Experiment gives C26H12F2N2O4 (P21/c) a = 16.538, b = 8.393, c = 7.205 Å (single crystal, 295 K, single-crystal X-ray diffraction, on the paper's own axes). According to HSE06+D3, monoclinic C26H12F2N2O4 (P2_1/c) (at 0.5 GPa) has a cell length a of 15.61 Å, a cell parameter along the b axis of 8.544 Å, a c of 6.892 Å, a density ρ of 1.657 g/cm^3, a mean nearest-neighbor separation of 1.195 Å and a shortest bond length from H to its first coordination sphere of 1.081 Å.
At the HSE06 hybrid DFT level, tetragonal Be2 Cd3 S1 Se4 (I-4m2) (+3% biaxial strain in the (001) plane) shows a cell length a of 4.056 Å, a c of 28.68 Å, a density ρ of 4.949 g/cm^3, a mean nearest-neighbor separation of 2.459 Å, a shortest bond length from Se to its first coordination sphere of 2.319 Å and a distance from selenium to the furthest atom in its first coordination sphere of 2.628 Å.